1. KCuS in P4/nmm, no. 129: HSE06 theoretical band gap 1.7 eV
2. TiCo₂Be in Fm3̄m, no. 225: PBE net magnetic moment 0.0 μB per atom
3. NdTaO₄ in Pnma, no. 62: r²SCAN+rVV10 (remark: 4f levels left out) theoretical least direct gap 4.06 eV
4. V2O3 in C2/c: a test of r²SCAN+U's magnetic order (no splitting calculated) mean altermagnetic splitting in HSE06 0.000 eV
5. AgHgSCl in Pmma, no. 51: r²SCAN+rVV10 net magnetic moment 0.0 μB per atom
6. ZrTiSe₄ in P2/m, no. 10: HSE06+D3 volume 22 Å³ per atom [measured: volume 23.13 Å³/atom (diffraction)]
7. Li₃B₂O₄F in Amm2, no. 38: r²SCAN volume 9 Å³ per atom
8. La₂AuIn in Fm3̄m, no. 225: r²SCAN formation energy -0.7 eV per atom
9. Tl₂CdSnTe₄ in I4̄2m, no. 121: r²SCAN+rVV10 volume 33 Å³ per atom [measured: volume 32.02 Å³/atom (175 K, diffraction)]
10. SbBr4Cl in C2/m: r²SCAN+D4 volume 37 Å³ per atom
11. LiAl₂B₆ in R3̄m, no. 166: PBE shear modulus 123 GPa, Young's modulus 299 GPa
12. CeTcFeB₆ in Imm2, no. 44: r²SCAN density 6.99 g/cm³, energy above competing phases 34 meV/atom, cohesive energy 6.29 eV/atom, states at Fermi level 0.48 per eV per atom
13. MgNiRh₂B in P4/mbm, no. 127, double counting: fixed, kelvin: 300: PBEsol+DMFT at 300 K with a fixed double counting magnetic ions' share of the states at the poorer edge of the gap by DMFT, taken as 0 if there is no gap or a wide band sets it 0.0 %
14. PbSe₂ in I4/mcm, no. 140: r²SCAN theoretical least direct gap 0.49 eV
15. CoIrO₄ in P4̄2₁m, no. 113: PBE shear modulus 99 GPa, Young's modulus 261 GPa
16. CaLa₂Os in Pnma, no. 62: r²SCAN net magnetic moment 0.0 μB per atom
17. Ag₂CoO₂ in P3̄m1, no. 164: r²SCAN volume 12 Å³ per atom
18. alpha-SnO: r²SCAN+rVV10 volume 17 Å³ per atom [measured: volume 17.48 Å³/atom (diffraction)]
19. TaV₄Mn₅ in I4/mmm, no. 139: r²SCAN volume 14 Å³ per atom
20. MnCr₂O₇ in C2, no. 5: r²SCAN+U net magnetic moment 0.5 μB per atom
21. NaLu₂HF₆ in P3, no. 143, compare: mixture: BEEF-vdW formation energy in BEEF-vdW -3.393 eV per atom, spread of the formation energy over BEEF-vdW's ensemble 0.235 eV per atom, spread of the energy above the mixture of its competing phases 31 meV per atom, share of the ensemble in which it lies below the mixture of its competing phases 12 %
22. BaSi₂S₅ in R3̄c, no. 167: r²SCAN volume 25 Å³ per atom
23. Rb₂LiYP₂ in P4̄m2, no. 115: r²SCANh net magnetic moment 0.0 μB per atom
24. BaNbO₂N in P4mm, no. 99: HSE06 bulk modulus in HSE06 90 GPa, shear modulus in HSE06 57 GPa, Young's modulus in HSE06 141 GPa